wolframite-type ScNbO4 (P2/c), substitutional Er on the Sc site (Er_Sc), 1 in every 4 substituted; hybrid DFT (HSE06) (remark: doubtful); theoretical widest band gap in the vicinity of the Fermi level 5.144 eV; vs observed: undoped ScNbO4 (monoclinic wolframite-type, P2/c): band gap = 4.8 eV (powder, UV-vis diffuse reflectance)
In3SbTe2 (Immm), (100) surface, 4.3 Å film; DFT (LDA) (remark: doubtful: it includes the strain energy of another functional's geometry); specific surface energy 0.45 J/m^2
AuAsO3 (C2/m), neutral Au on the As site (Au_As), periodic cell with 30 atoms; SG4; theoretical E_LUMO − E_HOMO 0.177 eV
Y2PdGa (Fm-3m), La substituting for Y, 1 in 16; DFT (r2SCAN); D(E) averaged from about 0.4 eV below to about 0.4 eV above EF 0.583 states/eV per atom
YbPdPb (P-62m), substitutional Zr on the Yb site (Zr_Yb), 1 in every 9 substituted; hybrid DFT (HSE06) (remark: doubtful: it includes the strain energy of another functional's geometry); substitution energy E_sub 0.42 eV
Hg3ZnSe4(100) (I-42m), 12.0 Å thin film; DFT (LDA); ionization energy 5.87 eV
La4HfAs5 (I4); HISS (remark: doubtful: the cell isn't fully relaxed); D(E) averaged from about 0.4 eV below to about 0.4 eV above EF 0.194 states/eV per atom
Hf3Si(100) (I4/mmm), 6.2 Å thin film; SCAN+rVV10 (remark: doubtful: it includes the strain energy of another functional's geometry); specific surface energy 1.99 J/m^2